First-principles data

LuTaO4 [P-4m2, tetragonal]; SevenNet-l3i5 (machine-learned potential) (remark: without LO-TO splitting); top zone-centre optical mode 676 1/cm
L10 TiGa, ε_[001] = -1.2%, uniaxial; PBE (remark: without LO-TO splitting); top zone-centre optical mode 263 1/cm
RuSe2 [Pnnm, orthorhombic]; PET-MAD-S 1.6 (machine-learned potential) (remark: without LO-TO splitting); top zone-centre optical mode 277 1/cm
PtS2 [P-3m1, trigonal]; rev-vdW-DF2 (remark: without LO-TO splitting); top zone-centre optical mode 333 1/cm; vs expt.: PtS2 (P-3m1): highest zone-centre phonon 343 cm⁻¹ (film, Raman)